DFT results

Within MS2, T′-neodymium cuprate is found to have an atomic volume of 13 Å³/atom. When Nd2CuO4 (I4/mmm) is measured, the volume is 13.53 Å³/atom (diffraction).
Within PBE, BaGa4Se7 (space group Pc) is found to have an atomic volume of 28 Å³/atom. Experiment gives it a volume of 26.01 Å³/atom (93 K, diffraction).
Within LAK, LuAg2 (space group I4/mmm) is found to have an atomic volume of 22 Å³/atom.
Within LDA, strontiofluorite (strontium fluoride) is found to have an atomic volume of 15 Å³/atom. Experimentally, it has a volume of 15.54 Å³/atom (diffraction).